MACE-MPA-0 (machine-learned potential) predicts that MgTiS3 [P1] (+0.75% shear strain between [100] and [010]) has an energy relative to the unstrained cell of 0.118 meV/atom and a shear stress of 0.233 GPa.
DFT (PBE) gives MnS [Fm-3m, #225] (remark: not the ground state; doubtful) a magnetic moment of 2.12 μB/atom.
PET-MAD-S 1.6 (machine-learned potential) gives NbW5 [Cmmm, #65] (3 GPa) a volume of 16.0 Å³/atom.
DFT (PBE) gives CdZnS2 [P3m1, #156] (+3% isotropic strain within the (0001) plane) a lattice constant a of 4.129 Å, a lattice constant c of 12.99 Å, a density of 4.190 g/cm³, a mean distance to the nearest neighbour of 2.445 Å, a shortest distance from S to its first shell of neighbours of 2.355 Å and a longest distance from S to its first shell of neighbours of 2.567 Å.
LDA+U predicts that a sheet of CrMoO6 (-1% biaxial strain in its plane) has a computed smallest direct gap of 1.454 eV.
HSE06@PBE gives SnGeSSe [Pmc21, #26] (+2% isotropic strain within the (001) plane) a computed smallest direct gap of 1.421 eV.
LAK predicts that cubic SrTiO3 [Pm-3m, #221] has an electron effective mass of 0.65 m_e. Experimentally, it has an electron mass of 1.5 mₑ (a cyclotron mass, at a low temperature, by quantum oscillations, on electron-doped single crystals).
PBE+D3(BJ) predicts that Ga3Al4As7 [R3m] (R3m order with 29% unlike pairs) has a hole mass (harmonic mean over directions) of 0.144 m_e.
PET-OMat-S (machine-learned potential) predicts that NaGeI3 [P21/m] has a lowest optical phonon at the zone centre (negative if imaginary) of 17.91 cm⁻¹.
DFT (PBEsol) predicts that 4H-SiC [P63mc] (+0.5% biaxial strain in the (10-10) plane) has a computed smallest direct gap of 3.204 eV. In the lab, unstrained SiC (3C, F-43m) shows a smallest direct gap of 6.0 eV (298 K).
DFT (PBEsol) predicts that In2GaAs3 [Imm2, #44] has a volume of 26.3 Å³/atom.
DFT (r2SCAN) gives WC [P63mc, #186] a density of states within about 0.2 eV of the Fermi level of 0.229 states/eV per atom and a mean Fermi velocity of 3.523 10⁵ m/s.